Computed values

With PBEsol, we obtain for In6PSb5 [C222] (sheared by +6.75% between the [100] and [010] axes) (remark: without LO-TO splitting) a top zone-centre optical mode of 290 1/cm. Calculations on pyrite-type germania with SOGGA yield an average volume per atom of 8.7 Å3/atom. Measurements on GeO2 (P42/mnm) find a volume of 9.26 Å³/atom (diffraction).